Crystal	Symmetry	System	Method	Result	experiment
braunite (Mn7SiO12)	-	-	r2SCAN0	bulk modulus K 204 GPa	-
Nd3Te4	I-43d, No. 220	-	LDA	average volume per atom 28.7 Å^3/atom	volume 29.95 Å³/atom (diffraction)
CuCd(SeO3)2	P21/c, No. 14	-	rVV10	a-axis lattice constant 7.681 Å; b lattice parameter 10.488 Å; c 7.276 Å; β 93.73 °	-
cerium tetraboride	P4/mbm, No. 127	-	rev-vdW-DF2	net magnetization 0.00 μB per atom	-
In2BP3O12	P63/m, No. 176	-	rVV10	average volume per atom 12.8 Å^3/atom	volume 12.42 Å³/atom (293 K, diffraction)
YNiAl2	Cmcm	-	vdW-DF2	enthalpy of formation -0.67 eV/atom	-
Ba2Cu3O4Cl2	I4/mmm, No. 139	-	BEEF-vdW	a-axis lattice constant 5.591 Å; c 14.465 Å	a = 5.519, c = 13.834 Å (single crystal, single-crystal X-ray diffraction)
tetragonal lanthanum oxide chloride	P4/nmm, No. 129	-	B3LYP	theoretical electronic band gap 6.17 eV	-
chalcopyrite copper aluminium disulphide	-	-	PBEsol	average volume per atom 18.1 Å^3/atom	volume 18.57 Å³/atom (diffraction)
La4Cu6MnS10	P-1	-	r2SCAN0	enthalpy of formation -1.60 eV/atom	-
NaAlGe	P4/nmm	-	rev-vdW-DF2	average volume per atom 21.3 Å^3/atom	volume 21.46 Å³/atom (diffraction)
Heusler Ni2MnSn	-	-	vdW-DF2	net magnetization 1.02 μB per atom	saturation moment per atom 1.05 μB (L2_1 Heusler)
Sr2SnS3F2	Pnma, No. 62	on the r2SCAN structure	r2SCAN with independent particles and HSE06's gap, where absorption reaches 1 per μm	theoretical optical gap E_opt 3.24 eV	Sr2SnS3F2 (orthorhombic): band gap 3.06 eV
BaV2O6·H2O	P212121, No. 19	-	PBE+D3	average volume per atom 13.7 Å^3/atom	-
monoclinic molybdenum(IV) oxide	-	-	revTPSS	a-axis lattice constant 5.559 Å; b lattice parameter 4.890 Å; c 5.649 Å; β 120.43 °	a = 4.86, c = 2.79 Å (distorted rutile, rutile-type subcell of distorted structure, on the paper's own axes)
alunite (KAl3(SO4)2(OH)6)	-	-	AM05	a-axis lattice constant 7.024 Å; c 17.409 Å	a = 6.98 Å (alunite, typical value, approximate)